Formula, Space group, System, Method, Remark, Result, lab value
HfSi4C5, P3m1, -, DFT-r2SCAN, -, energy of formation -0.2 eV per atom, -
Ru2LaKO6, Amm2, "+4.5% equibiaxial strain in (001), other strain components zero", r²SCAN+rVV10, -, "energy relative to the unstrained cell 65.76 meV/atom; mean in-plane stress, positive in tension 17.36 GPa", -
L12 AuPd3, Pm-3m, -, EAM (force field), -, volume 15 Å³ per atom, -
SnHfSr2O6, P4/m, at 4 gigapascals, DFT-PBEsol, -, volume 13 Å³ per atom, -
Ga4Ni4Sr3, I-43m, -, DFT-PBE, -, largest spin moment on one atom 0.000 μB, -
ordered Si0.625Ge0.375, P-43m, at 1 gigapascals, Tersoff (force field), without LO-TO splitting, top optical phonon 505 cm⁻¹, -
ordered Sn0.25Si0.75C, P-43m, "(111) biaxial strain, ε = -0.5%", GFN1-xTB (tight binding), -, mean electron mass 0.51 electron masses, -
Cd3HgS3Se, P3m1, -, DFT-PBEsol, -, lattice constant a 4.176 Å; lattice constant c 13.60 Å; density 5.763 g/cm³; mean distance to the nearest neighbour 2.538 Å, -
ordered InP0.5Sb0.5, P4/mmm, -, DFT-PBEsol, -, density of states within about 0.2 eV of the Fermi level 0.574 states/eV per atom; mean Fermi velocity 7.509 10⁵ m/s, -
rocksalt YN, -, -, optB88-vdW, -, bulk modulus 166 GPa, -
ZnO, -, "(0001) biaxial strain, ε = -1.6%", DFT-r2SCAN, -, theoretical smallest direct gap 1.217 eV, unstrained ZnO (P63mc): band gap 3.34 eV
Co3Au, Pm-3m, -, PET-OMat-S (machine-learned potential), -, lowest optical phonon at the zone centre (negative if imaginary) 94.61 cm⁻¹, -
AlN, -, "(0001) biaxial strain, ε = -2%", DFT-PBE, without LO-TO splitting, top optical phonon 723 cm⁻¹, "AlN (F-43m): highest zone-centre phonon 646 cm⁻¹ (film, infrared spectroscopic ellipsometry)"
IrPt, R-3m, constrained to the PtCu lattice, DFT (LDA), -, density of states within about 0.2 eV of the Fermi level 1.102 states/eV per atom; mean Fermi velocity 5.717 10⁵ m/s, -
Mn3RuO8, Pm, [100] axis strained uniaxially by +1.6%, DFT-PBEsol, not the ground state; doubtful, theoretical band gap 0.0 eV, -
Nb3CrS6, P6322, -, DFT-PBEsol, doubtful, net moment 0.3 μB per atom, "saturation moment per atom 0.268 μB (sqrt3 x sqrt3 Cr-intercalated 2H-NbS2, single crystal, 2 K, M(H) magnetometry)"